When InAu2Ag2La (Imm2, no. 44) is calculated with DFT-HSE06, the formation enthalpy is -0.45 eV atom⁻¹. We ran optB88-vdW on YHfAg4 (Cmmm) and found that its density of states within about 0.2 eV of the Fermi energy is 0.401 states/eV per atom. We ran BEEF-vdW on PdAgO2 (Pmmm) (-1% biaxial strain in the (001) plane) (remark: without LO-TO splitting) and found that its highest Γ-point phonon frequency is 503 cm^-1. We ran DFT-PBEsol on GaBa2 (I4/mcm, no. 140) and found that its elastic stiffness c33 is 37.79 GPa, its elastic stiffness c44 is 7.01 GPa, its direction-averaged ωp is 2.642 eV, its ωp (basal plane) is 2.469 eV, its intraband plasma frequency ωp (E ∥ c) is 2.957 eV and its direction-averaged ρλ is 26.38 10⁻¹⁶ Ω m². We ran HISS on NiAs-type CuSn (P63/mmc, no. 194) and found that its volume per atom is 18.7 Å^3/atom. In the lab, it shows a volume of 19.33 Å³/atom (diffraction). We ran DFT-HSE06 on Ir2Cr (C2/m, no. 12) and found that its volume per atom is 13.9 Å^3/atom. We ran DFT-HSE06 on PtNi2Pb (I-4m2) (remark: without LO-TO splitting) and found that its highest Γ-point phonon frequency is 190 cm^-1. We ran DFT-PBEsol on vanadium aluminum carbide MAX phase (-1% uniaxial strain along [11-20]) and found that its density of states within about 0.2 eV of the Fermi energy is 0.547 states/eV per atom, its strain energy Es is 1.259 meV per atom and its uniaxial stress (tension positive) is -3.313 GPa.